First-principles data

## WTaS4 (R3m)
PBE+D3(BJ) results
D(E) averaged from about 0.2 eV below to about 0.2 eV above EF: 0.377 states/eV per atom

## TaNb4CN4 (P-6m2)
DFT-PBEsol results
D(E) averaged from about 0.2 eV below to about 0.2 eV above EF: 0.302 states/eV per atom

## alpha-CTa₂
DFT (r2SCAN) results
D(E) averaged from about 0.2 eV below to about 0.2 eV above EF: 0.220 states/eV per atom
Fermi-surface average of vF: 5.080 10⁵ m/s

## CrN (chromium(III) nitride) (P6₃/mmc)
AM05 results
D(E) averaged from about 0.2 eV below to about 0.2 eV above EF: 0.705 states/eV per atom
Fermi-surface average of vF: 3.687 10⁵ m/s

## TiTaRu₂ (P4/mmm), (001) in-plane biaxial strain of +1%
AM05 results
remark: doubtful: the average over energy may be far from the value at the Fermi level itself, and can even change the other way
D(E) averaged from about 0.2 eV below to about 0.2 eV above EF: 0.829 states/eV per atom

## BP (boron monophosphide) (Fm3̄m)
r2SCAN+rVV10 results
D(E) averaged from about 0.2 eV below to about 0.2 eV above EF: 0.351 states/eV per atom
Fermi-surface average of vF: 11.80 10⁵ m/s

## GeSc₂Se₂Te₂, sheet, in-plane strain: +0.5%, biaxial
rev-vdW-DF2 results
D(E) averaged from about 0.2 eV below to about 0.2 eV above EF: 0.280 states/eV per atom
strain-induced change in total energy: 0.302 meV/atom
average in-plane stress σ2D (+ tensile, − compressive): 0.605 N/m

## TiTaW6 (Pmmm), +1.6% biaxial strain in the (001) plane, other dimensions held
SCAN results
D(E) averaged from about 0.2 eV below to about 0.2 eV above EF: 0.525 states/eV per atom

## CoCuSi₂ (Pmn2₁)
DFT-PBEsol results
D(E) averaged from about 0.2 eV below to about 0.2 eV above EF: 0.385 states/eV per atom

## VHfCN (P4/mmm), (001) in-plane biaxial strain of +2%
DFT-PBE results
D(E) averaged from about 0.2 eV below to about 0.2 eV above EF: 0.738 states/eV per atom
Fermi-surface average of vF: 3.667 10⁵ m/s
average in-plane stress (tensile positive): 9.810 GPa

## TiCu (P4/nmm), -4.5% (001) biaxial strain, out-of-plane dimension fixed
WC results
D(E) averaged from about 0.2 eV below to about 0.2 eV above EF: 0.521 states/eV per atom
Fermi-surface average of vF: 4.495 10⁵ m/s

## Co₂NiSi₆ (Immm), at 20 GPa
DFT (LDA) results
D(E) averaged from about 0.2 eV below to about 0.2 eV above EF: 0.194 states/eV per atom

## NbIrCo2 (P4/mmm)
DFT-PBEsol results
D(E) averaged from about 0.2 eV below to about 0.2 eV above EF: 0.807 states/eV per atom
Fermi-surface average of vF: 3.238 10⁵ m/s

## rutile copper difluoride (P4₂/mnm)
DFT-PBEsol results
D(E) averaged from about 0.2 eV below to about 0.2 eV above EF: 0.420 states/eV per atom
near-EF spin polarization: -97.84 %
largest single-site spin moment (m_max): 0.732 Bohr magnetons
experiment: CuF2 (P21/c): ordered moment = 0.75 μB (for Cu, at 1.9 K, by neutron diffraction, on a powder)

## LiInO₂ (lithium indate) (P4/mmm)
DFT-PBEsol results
remark: doubtful
D(E) averaged from about 0.2 eV below to about 0.2 eV above EF: 0.069 states/eV per atom

## rock-salt ZrN (Fm-3m), +3% uniaxial strain along [111], other dimensions held
DFT-PBE results
D(E) averaged from about 0.2 eV below to about 0.2 eV above EF: 0.343 states/eV per atom
Fermi-surface average of vF: 9.767 10⁵ m/s
strain-induced change in total energy: 13.72 meV/atom
σ_uniaxial (tensile > 0): 11.51 GPa

## Cd₃PBi (Cmme)
DFT (r2SCAN) results
remark: doubtful
D(E) averaged from about 0.2 eV below to about 0.2 eV above EF: 0.286 states/eV per atom

## CrTiCN (R3m)
DFT-PBEsol results
remark: doubtful
D(E) averaged from about 0.2 eV below to about 0.2 eV above EF: 0.665 states/eV per atom

## SrAl₂NbO₆ (R32)
DFT-PBE results
D(E) averaged from about 0.2 eV below to about 0.2 eV above EF: 0.502 states/eV per atom

## Ni₃PdGe₄ (Pm), shear strain of +4.5% between the [001] and [010] directions
DFT-PBE results
D(E) averaged from about 0.2 eV below to about 0.2 eV above EF: 0.359 states/eV per atom
strain-induced change in total energy: 5.590 meV/atom
shear stress: 2.635 GPa

## B2 TiFe
DFT-PBEsol results
D(E) averaged from about 0.2 eV below to about 0.2 eV above EF: 0.305 states/eV per atom
Fermi-surface average of vF: 4.604 10⁵ m/s

## La₄TiCAs₄ (P6̄m2), at 2 GPa
DFT-PBEsol results
remark: doubtful
D(E) averaged from about 0.2 eV below to about 0.2 eV above EF: 0.331 states/eV per atom

## HfTiNbN₃ (Imm2)
DFT-PBEsol results
D(E) averaged from about 0.2 eV below to about 0.2 eV above EF: 0.363 states/eV per atom

## YbNiSb (F-43m), +2.4% biaxial strain in the (001) plane
DFT-PBEsol results
remark: doubtful
D(E) averaged from about 0.2 eV below to about 0.2 eV above EF: 1.011 states/eV per atom
Fermi-surface average of vF: 3.047 10⁵ m/s